First-principles data

Crystal & Space group & Method & Remark & ΔHf [eV atom⁻¹] & expt. \\
\hline
InB4NSb4 & R3m & PBEsol+D3(BJ) & - & 0.25 & - \\
Zn5Se2S2Te & Imm2 & LDA & doubtful: it includes the strain energy of another functional's geometry & -0.67 & - \\
ZrTi2AgN & P4/mmm, tetragonal & HSE06 & - & -0.80 & - \\
YGeNO2 & Imma & LDA & doubtful: it includes the strain energy of another functional's geometry & -2.17 & - \\
Au3Ge & Pm-3m & LDA & - & 0.08 & - \\
In3NbO4 & Imm2, orthorhombic & PBEsol & - & -1.53 & - \\
ordered W0.625Mo0.375 & P-4m2, tetragonal & r2SCAN & - & 0.12 & - \\
MoRh2 & Immm, orthorhombic & RPA@r2SCAN & - & -0.17 & - \\
Al2Si2S5O & Cm & PBEsol & - & -1.08 & - \\
Ra2MgCaSe4 & P2/m, monoclinic & PET-MAD-S 1.6+D3(BJ) (machine-learned potential) & - & -1.97 & - \\
TiCu4 & I4/m, tetragonal & LAK & doubtful: it includes the strain energy of another functional's geometry & -0.02 & TiCu4 (Pnma): formation enthalpy -27.65 kJ/mol (calorimetry) \\
PtLiAgSb & F-43m, cubic & LDA & doubtful: it includes the strain energy of another functional's geometry & -0.35 & - \\
PdNiSi2 & P4/mmm, tetragonal & vdW-DF-cx & doubtful: it includes the strain energy of another functional's geometry & -0.30 & - \\
ordered In0.5Ga0.5S & I4/mcm, tetragonal & PET-OMAD-S (machine-learned potential) & - & -0.55 & - \\
Ti3V3C4Si2 & P3m1, trigonal & rSCAN & doubtful: it includes the strain energy of another functional's geometry & -0.78 & - \\
Ga3N2P & P31m, trigonal & vdW-DF-cx & doubtful: it includes the strain energy of another functional's geometry & -0.42 & - \\